Simulation summary

Task: estimate the PET-OMat-S (machine-learned potential) result for alpha-Sn [Fd-3m] (-1.5% biaxial strain in the (001) plane).
Answer: V/N 36.3 Å³/atom
When unstrained Sn (Fd-3m) is measured, the volume is 34.19 Å³/atom (diffraction).

Q: What does PET-OMat-S (machine-learned potential) give for Hf4Ti3C3N4 [I4mm]?
A: The wavenumber of the lowest-lying optical phonon at the Brillouin zone centre (negative if imaginary) is 74.35 1/cm.

Task: estimate the SevenNet-0 (machine-learned potential) result for hexagonal close-packed titanium.
Answer: elastic Debye temperature θD 182.8 K
Measurements on it find a Debye temperature of 420 K (compiled low-temperature limit).

Task: estimate the SevenNet-0 (machine-learned potential) result for Mg10AlBi [C2].
Answer: V/N 23.0 Å³/atom